## monoclinic Hf₂CO₂ (#11)
r2SCAN+rVV10 results
net magnetic moment μ: 0.00 μ_B/atom

## triclinic Zr₂AlSb₂ (#1)
r2SCAN+rVV10 results
formation enthalpy: -0.69 eV atom⁻¹

## monoclinic potassium dithioferrate (#15)
r2SCAN results
net magnetic moment μ: 0.00 μ_B/atom

## tetragonal AlRuO₃ (#139)
r2SCAN results
formation enthalpy: -1.89 eV atom⁻¹

## monoclinic Ta₂NbO₈ (#12), Li at an interstitial site
r2SCAN results
remark: may include the filling of a band
interstitial lithium binding energy: 1.89 eV
insertion voltage for a single Li atom: 1.89 V

## tetragonal thallium gallium diselenide (#92)
r2SCAN+rVV10 results
volume per atom: 27.7 Å3/atom
observed: TlGaSe2 (I4/mcm): volume 26.01 Å³/atom (diffraction)

## monoclinic YZrIrO₆ (#14), nonmagnetic calculation
r2SCAN results
density: 7.09 g/cm³
cohesive energy Ec: 6.35 eV atom⁻¹
density of states at the Fermi energy: 0.566 per eV per atom

## 2H-WS2 (P63/mmc), (0001) surface
r2SCAN+rVV10 results
E_surf: 0.19 J/m^2

## monoclinic AgAs₁₅O₄₀ (#5)
HSE06 results
calculated E_gap: 2.06 eV

## AgGeIO6 (P312)
r2SCAN+rVV10 results
density: 5.90 g/cm³
signed distance to the hull of all other phases (positive above): 53 meV per atom
cohesive energy Ec: 3.66 eV atom⁻¹

## triclinic Bi₂ZrO₅ (#1)
r2SCAN+rVV10 results
density: 7.98 g/cm³
signed distance to the hull of all other phases (positive above): 56 meV per atom
cohesive energy Ec: 5.38 eV atom⁻¹

## CrVO3 (R3c)
r2SCAN+U results
density: 5.05 g/cm³